Computed values

Formula, Space group, System, Method, Remark, Result, measured
Hf2CrB6, P-31m, "Ti substituting for Hf, substitution level 1/6", PBEsol, -, density of states within about 0.4 eV of the Fermi level 0.277 states/eV per atom; spin polarisation near the Fermi level 35.38 %; net spin moment of the cell 5.494 μB; largest spin moment on one atom 1.719 μB, -
Sn7SiGe8, Cm, -, LDA, -, density of states within about 0.4 eV of the Fermi level 0.124 states/eV per atom, -
B2 TiRu, Pm-3m, "Fe substituting for Ru, substitution level 1/16", r2SCAN+rVV10, -, density of states within about 0.4 eV of the Fermi level 0.252 states/eV per atom, -
AuCuIn4, P4/mmm, "neutral missing Cu atom, supercell of 24 atoms", r2SCAN+SOC, -, density of states within about 0.4 eV of the Fermi level 0.333 states/eV per atom, -
Zr2Ta3Ir, P63/mmc, "neutral missing Ta atom, supercell of 36 atoms", PBEsol, -, density of states within about 0.4 eV of the Fermi level 0.833 states/eV per atom, -
Ru3NiAl4, I4/mmm, -, HISS, doubtful, density of states within about 0.4 eV of the Fermi level 0.262 states/eV per atom, -
AuSb, Fm-3m, "neutral missing Sb atom, supercell of 32 atoms", r2SCAN, -, density of states within about 0.4 eV of the Fermi level 0.485 states/eV per atom, -
ZrAgZn2, Fm-3m, -, r2SCAN+SOC, -, density of states within about 0.4 eV of the Fermi level 0.401 states/eV per atom, -
Zr3Ge2, P4/mbm, "neutral missing Ge atom, supercell of 30 atoms", LDA, -, density of states within about 0.4 eV of the Fermi level 0.825 states/eV per atom, -
Hf6GeAs2, P31m, "neutral Ge-on-As antisite defect, supercell of 27 atoms", WC, -, density of states within about 0.4 eV of the Fermi level 0.363 states/eV per atom, -
Ni7GeSb2P2, I4/mmm, "In substituting for Ge, substitution level 1/4", r2SCAN, -, density of states within about 0.4 eV of the Fermi level 0.398 states/eV per atom, -
Ca8Zn6CdIn, Cmmm, -, PBEsol, -, density of states within about 0.4 eV of the Fermi level 0.647 states/eV per atom; energy of mixing from Ca4Zn3In and Ca4Zn3Cd in the I4/mmm structure 0.635 meV/atom, -
Ta2WS5Se, Cm, "Te substituting for S (site 3 of 3), substitution level 1/20", r2SCAN+D3(BJ), -, density of states within about 0.4 eV of the Fermi level 0.493 states/eV per atom, -
TiNb2WAl12, Cmm2, -, HSE12s, -, density of states within about 0.4 eV of the Fermi level 0.145 states/eV per atom, -
RhPdZnGa, P4mm, "neutral Rh-on-Pd antisite, 32-atom cell", r2SCAN, -, density of states within about 0.4 eV of the Fermi level 0.293 states/eV per atom, -
hafnium lead carbide MAX phase, -, "Si substituting for C, substitution level 1/8", HSE06, -, density of states within about 0.4 eV of the Fermi level 0.336 states/eV per atom, -
L12 CoNi3, -, -, LDA, -, density of states within about 0.4 eV of the Fermi level 1.471 states/eV per atom; spin polarisation near the Fermi level -67.70 %; largest spin moment on one atom 1.622 μB, "CoNi3 (alloy, Fm-3m): ordered moment = 1.9 μB (for Co, neutron diffuse scattering)"
RhPO5, C2/c, "neutral missing O atom (site 2 of 3), supercell of 28 atoms", HSE06, -, density of states within about 0.4 eV of the Fermi level 0.008 states/eV per atom; net spin moment of the cell 0.000 μB; largest spin moment on one atom 0.806 μB, -
ZrTiZnGa, I-4m2, "Li substituting for Ga, 12.5% Li doping", HSE06, -, density of states within about 0.4 eV of the Fermi level 0.603 states/eV per atom, -
Hf2Zr5TaN8, P1, "C substituting for N (site 8 of 8), substitution level 1/16", r2SCAN+D3(BJ)-ATM, -, density of states within about 0.4 eV of the Fermi level 0.258 states/eV per atom, -
Pt2NiCuAl6, P3m1, "neutral Al vacancy (next to 3 Ni and 3 Pt), 30-atom cell", r2SCAN, -, density of states within about 0.4 eV of the Fermi level 0.245 states/eV per atom, -
Mg2Pd3Sn3, P63/mcm, "Pb substituting for Mg, substitution level 1/8", WC, -, density of states within about 0.4 eV of the Fermi level 0.349 states/eV per atom, -
eta-TiNi3, -, -, r2SCAN, -, density of states within about 0.4 eV of the Fermi level 0.270 states/eV per atom, -
Pb3Sn2HgTe6, Pm, "Al substituting for Pb (site 2 of 3), substitution level 1/6", PBEsol, -, density of states within about 0.4 eV of the Fermi level 0.268 states/eV per atom, -
BaFeO3, Pm-3m, "Rb substituting for Ba, 1 in 7", SOGGA, -, density of states within about 0.4 eV of the Fermi level 0.281 states/eV per atom; spin polarisation near the Fermi level -17.60 %; net spin moment of the cell 24.57 μB; largest spin moment on one atom 2.842 μB, -
Ba4TiCoO8, Cmmm, -, PBEsol, "doubtful: the average over energy may be far from the value at the Fermi level itself, and can even change the other way", density of states within about 0.4 eV of the Fermi level 0.319 states/eV per atom, -
Fe8Co7Ni, Fmmm, "Ru substituting for Co (site 1 of 4), 1 in 14", PBEsol, -, density of states within about 0.4 eV of the Fermi level 0.950 states/eV per atom; spin polarisation near the Fermi level -58.81 %; net spin moment of the cell 68.58 μB; largest spin moment on one atom 2.777 μB, -
La4GeTe3, Cmmm, "Se substituting for Te (site 2 of 2), 1 in 12", HSE06, -, density of states within about 0.4 eV of the Fermi level 0.358 states/eV per atom, -
TaMnPt2, I4/mmm, "Hf substituting for Ta, substitution level 1/9", HISS, -, density of states within about 0.4 eV of the Fermi level 0.337 states/eV per atom; spin polarisation near the Fermi level -34.30 %; net spin moment of the cell 31.9 μB; largest spin moment on one atom 4.129 μB, -
Pt2Ni3CuAl6, Amm2, "neutral Ni-on-Al antisite defect (next to 6 Al, 2 Cu, 2 Ni and 4 Pt), supercell of 24 atoms", r2SCAN, -, density of states within about 0.4 eV of the Fermi level 0.401 states/eV per atom, -
Au14CuIn, Amm2, "neutral Au vacancy (site 4 of 7), 32-atom cell", r2SCAN, -, density of states within about 0.4 eV of the Fermi level 0.282 states/eV per atom, -
Zr2Nb2Pd, I4/mmm, "neutral Zr-on-Pd antisite, 25-atom cell", PBEsol, -, density of states within about 0.4 eV of the Fermi level 1.055 states/eV per atom, -